Formula; Space group; System; expt.; Method; Volume per atom [Å^3/atom]
Fe2CoNi3B6; Amm2; under biaxial strain of -2.25% in the (010) plane; -; DFT-PBEsol; 7.6
Al2NP; P3m1; under biaxial strain of +2.4% in the (10-10) plane; -; DFT (LDA); 15.1
AgNbN2; R-3m; -; -; DFT-r2SCAN; 12.6
ordered In0.8Ga0.2P0.2Sb0.8; Cm; under biaxial strain of -2% in the (010) plane; -; DFT-r2SCAN; 31.0
LiPt; Pm-3m; -; LiPt (P-6m2): volume 13.62 Å³/atom (diffraction); SevenNet-l3i5 (machine-learned potential); 12.7
ordered Ta0.5Nb0.5C; C2/m; -; -; DFT-r2SCAN; 11.2
Ge; -; -; volume 22.63 Å³/atom (298 K, diffraction); PET-OMAD-S (machine-learned potential); 22.8
CuSn2ZnO4; P4mm; -; -; PBE+D3(BJ); 14.5
NbW3S7Se; Pm; +2% biaxial strain in the (001) plane; -; DFT (LDA); 18.0
GeBi2Te4; I-4m2; -; GeBi2Te4 (R-3m): volume 29.61 Å³/atom (diffraction); PW91; 34.3
SnGe2O6; C222; at 2.5 GPa; -; DFT-r2SCAN; 17.8
GaP; R-3m; -0.75% biaxial strain in the (0001) plane; unstrained GaP (F-43m): volume 20.24 Å³/atom (diffraction); DFT-PBE; 20.9
Nb2RuCu; P4/mmm; ε_[001] = -1%, uniaxial; -; DFT-PBEsol; 15.1
In2ZnF4; I4/mmm; -; -; PET-OMat-S (machine-learned potential); 17.5
α-PbO2-type SnO2; Pbcn; +2% biaxial strain in the (010) plane; unstrained SnO2 (P42/mnm): volume 11.92 Å³/atom (diffraction); DFT (LDA); 12.1
ordered Mg0.5Zn0.5O; P3m1; ε_[1-100] = -0.5%, uniaxial; -; RPBE; 12.7